hexagonal rubidium bromide (RbBr) (P63/mmc) / DFT (PBEsol) / average volume per atom: 39.9 Å³ per atom; vs measured: RbBr (Fm-3m): volume = 40.65 Å³/atom (diffraction)
monoclinic Ge2Si3C3 (Pm) / DFT (PBEsol) / average volume per atom: 12.9 Å³ per atom
BeCdSe2 (P-4m2) / DFT (r2SCAN) / average volume per atom: 22.5 Å³ per atom
rhombohedral ordered SnSe0.5S1.5 (R-3m) / DFT-LDA / average volume per atom: 22.9 Å³ per atom